{"compound": "cubic aluminium fluoride", "system": "started as R32", "method": "PBE", "lowest ω_opt(Γ) (< 0 if imaginary) [cm-1]": 212.5, "direction-averaged optical dielectric constant": 1.901}
{"compound": "ordered Ta0.75Nb0.25C", "space_group": "C2/c", "method": "MACE-MPA-0 (machine-learned potential)", "formation energy from the elements [eV per atom]": -0.62}
{"compound": "BiSbO4", "space_group": "I41/a", "system": "at 2.5 GPa", "experimental value": "BiSbO4 (C2/c) at ambient pressure: volume 12.86 Å³/atom (293 K, diffraction)", "method": "PBE", "volume [Å³/atom]": 13.8}
{"compound": "Pb2GeSiO8", "space_group": "P-4m2", "method": "PBEsol", "mass per unit volume [g/cm^3]": 3.497, "average nearest-neighbour interatomic distance [Å]": 1.727, "cell parameter a [Å]": 5.984, "unit cell dimension c [Å]": 8.530, "Pb-site bond length averaged over the 4 nearest neighbours [Å]": 2.003}
{"compound": "bcc tantalum metal", "system": "+4.5% biaxial strain in the (110) plane", "method": "PBEsol+SOC", "mean density of states in a window of roughly ±0.2 eV centred on E_F [states/eV per atom]": 1.511, "average electron speed at the Fermi level [10⁵ m/s]": 5.255}
{"compound": "SrPb3 intermetallic", "space_group": "Pm-3m", "experimental value": "SrPb3 (P4/mmm): volume 30.84 Å³/atom (diffraction)", "method": "SevenNet-0 (machine-learned potential)", "volume [Å³/atom]": 32.0}
{"compound": "ordered Ge0.125Si0.875", "space_group": "Cm", "method": "PBE", "volume [Å³/atom]": 20.8}
{"compound": "iridium palladium silicide IrPdSi2", "space_group": "Pmn2_1", "method": "PBE", "volume [Å³/atom]": 14.7}
{"compound": "MoPt5 intermetallic", "space_group": "Cm", "system": "+2% biaxial strain in the (001) plane", "method": "LDA", "maximum first-shell bond length around molybdenum [Å]": 2.928, "strain component in the direction normal to (001) [%]": -2.345}
{"compound": "NaBiO2", "space_group": "P4mm", "method": "vdW-DF-cx", "conduction-band effective mass [m_e]": 0.35}
{"compound": "YGaAl2N4", "space_group": "P3m1", "system": "-3% uniaxial strain along [0001], other dimensions held", "method": "PBE", "static dielectric constant κ": 11.1}
{"compound": "cadmium copper sulfide CdCu3S4", "space_group": "P4mm", "method": "rev-vdW-DF2", "volume [Å³/atom]": 19.1}